Simulation summary

[DFT (LDA)] IrCu4Al7 (Cmm2), at 16 GPa: average volume per atom = 12 Å3/atom
[MACE-MPA-0+D3(BJ) (machine-learned potential)] HfMnIrGe (F4̄3m, no. 216): enthalpy of formation = -0.4 eV/atom
[DFT-PBEsol] Th3P4-type U₃Sb₄, (111)-plane biaxial strain: +2.4%: average volume per atom = 26 Å3/atom; vs experimental value: unstrained U3Sb4 (I-43d): volume = 26.87 Å³/atom (diffraction)
[HSE06+BSE] COTe (R3m): binding energy of the lowest zero-momentum exciton = 2.804 eV, energy of the first bright exciton = 3.312 eV
[MACE-MPA-0 (machine-learned potential)] TiV₂Mo (Immm, no. 71) (remark: without LO-TO splitting): highest optical phonon frequency at Γ = 290 cm-1
[r2SCANh] InGaAl₃Sb₅ (Cm, no. 8), (001)-plane biaxial strain: +1.6%: calculated Eg = 1.3 eV
[vdW-DF2] RbCrTe₂O₈ (P3̄, no. 147) (remark: doubtful: it relaxed to a cell whose proportions differ from the given one's by over 8%): enthalpy of formation = -1.4 eV/atom
[DFT-PBEsol] Mn4VFeGe2N2 (I422) (remark: doubtful): magnetic moment per atom = 0.3 μB/atom
[OFR2] Lu₃NiGa₂Al₃ (P6̄2m, no. 189): DOS within ~0.2 eV of EF = 0.264 states/eV per atom
[DFT-PBEsol] Sr3PbH2 (Cmcm) (remark: doubtful: the gap is so narrow that the bands may be crossed or inverted): calculated direct band gap = 0.051 eV
[PET-OMat-S (machine-learned potential)] VFe2Al (Fm-3m), -1% biaxial strain in the (001) plane: average volume per atom = 11 Å3/atom
[rVV10] C₇H₉N (C2/c, no. 15), at a pressure of 3 GPa (remark: without LO-TO splitting): highest optical phonon frequency at Γ = 3108 cm-1
[MACE-MPA-0 (machine-learned potential)] Ba₃GeTe₄ (P4/mmm, no. 123): C44 = 9.27 GPa, Hill-averaged Poisson ratio = 0.269, vL (polycrystal) = 3.293 km/s, polycrystalline shear wave velocity = 1.852 km/s, ΘD (elastic) = 178.6 K
[DFT-r2SCAN] AgCd2GaS4 (Pmn21): lattice parameter a = 8.178 Å, b-axis length = 6.932 Å, lattice parameter c = 6.638 Å, crystal density = 4.683 g cm⁻³, average distance from each atom to its closest neighbor = 2.381 Å; vs experimental value: a = 8.139, b = 6.939, c = 6.601 Å (on the paper's own axes), density = 4.7557 g/cm³ (orthorhombic, X-ray density)
[DFT-HSE06] CsNaBi₂Ti₄O₁₂ (Amm2, no. 38): enthalpy of formation = -2.5 eV/atom
[DFT (LDA)] Pb₂CdSnTe₄ (Imm2, no. 44): calculated Eg = 0.0 eV
[DFT-PBEsol] Pb2CdS3 (I4/mmm), +1% biaxial strain in the (110) plane: strain energy = 1.852 meV per atom, average in-plane normal stress (+ tensile, − compressive) = 1.329 GPa
[DFT (LDA)] Cs₂RbNbOF₅ (I4mm, no. 107), +2% biaxial strain parallel to (100), zero out-of-plane strain: DOS within ~0.2 eV of EF = 0.542 states/eV per atom, strain energy = 4.712 meV per atom, average in-plane normal stress (+ tensile, − compressive) = 1.792 GPa
[DFT-HSE06] ordered Si₀.₃₇₅Ge₀.₆₂₅ (R3m, no. 160): average volume per atom = 22 Å3/atom
[DFT-r2SCAN] Li₂HgGeS₂Se₂ (Fmm2, no. 42), (001)-plane biaxial strain: -1%: electron effective mass = 0.20 m₀
[mBEEF] VNbC2 (P-6m2), at 5 GPa: average volume per atom = 10 Å3/atom
[SCAN] Hf₂Co₆B (Fm3̄m, no. 225): magnetic moment per atom = 0.3 μB/atom
[DFT-r2SCAN] BaSrSe₂O₈ (P3̄m1, no. 164) (remark: doubtful): orientationally averaged effective hole mass (harmonic average) = 3.070 m₀
[DFT-r2SCAN] anhydrous copper nitroprusside (FeCuC₅N₆O): lattice parameter a = 7.085 Å, lattice parameter c = 10.89 Å, crystal density = 1.697 g cm⁻³, average distance from each atom to its closest neighbor = 1.250 Å, d_min(Fe–first shell) = 1.649 Å, largest Fe–ligand distance in the first coordination shell = 1.649 Å
[DFT-r2SCAN] ZrTa₄Mo (Amm2, no. 38), (010)-plane biaxial strain: +1.5%: largest Ta–ligand distance in the first coordination shell = 3.561 Å, lattice strain Δd/d0 of the (010) planes = -1.796 %
[WC] Ba₂Mn₂O₅ (P4/mmm, no. 123) (remark: not the ground state): magnetic moment per atom = 0.9 μB/atom
[DFT (LDA)] Mo4SSe3Te4 (Cm), at 6 GPa: calculated direct band gap = 0.901 eV
[DFT-HSE06] In₃AsSb₂ (P3̄m1, no. 164), ordering with P3m1 symmetry, 33% of pairs unlike (remark: doubtful: it includes the strain energy of another functional's geometry): relative energy vs. the P3̄m1 ordering with 33% heteroatomic pairs = -0.514 meV per atom
[DFT-PBEsol] Mg₃Y₄Ga (P4/mmm, no. 123): DOS within ~0.2 eV of EF = 0.959 states/eV per atom
[DFT-r2SCAN] Al₈PAs₅Sb₂ (R3m, no. 160), +1% biaxial strain parallel to (112̄0), zero out-of-plane strain: orientationally averaged effective hole mass (harmonic average) = 0.289 m₀, strain energy = 2.564 meV per atom, average in-plane normal stress (+ tensile, − compressive) = 1.679 GPa
[PET-MAD-S 1.6 (machine-learned potential)] Mg₃Hg₃Se₄Te₂ (P3m1, no. 156), at a pressure of 2 GPa: average volume per atom = 29 Å3/atom
[TM] C16H12N2O8PtS4 (P-1), at 4 GPa: electron effective mass = 1.04 m₀